DFT results

According to optB88-vdW, a C-for-N substitution (CN) (site 1 of 2) in BN (space group P-6m2) (1 of 24 replaced) has a net spin moment of the cell of 1 μB and a largest spin moment on one atom of 0.278 μB.
In the lab, the (110) surface of GaP (F-43m) shows an ionisation energy of 6.01 eV ((110) face). According to PBEsol, the (110) zinc-blende GaP surface (space group F-43m) (d_slab = 3.8 Å) has an ionization energy of 5.6 eV.
At the HSE06@PBE level, a 2D sheet of rhombohedral MoS2 (3-layer) (remark: doubtful: the step to a band edge, which was taken from another method's bands, may not hold here) shows a theoretical smallest direct gap of 2.280 eV.
According to PBE, the (110) β-CoAl surface (d_slab = 12.0 Å) has a surface energy of 2.3 J/m².
At the PET-MAD-S 1.6 (machine-learned potential) level, Pd4Sb4Te3Se (space group R3) shows a transverse speed of sound in a polycrystal of 1.906 km/s and an elastic Debye temperature of 221.8 K.
At the r²SCAN+rVV10 level, ordered GeSe0.5Te0.5 (space group P21/m) shows a formation energy of -0.1 eV per atom.
At the LDA level, SnGe (space group P63mc) shows a volume of 28 Å³ per atom.
At the r2SCAN level, the (001) surface of NaCO2 (space group P21/c) (15.6 Å film) shows a surface energy of 1.9 J/m².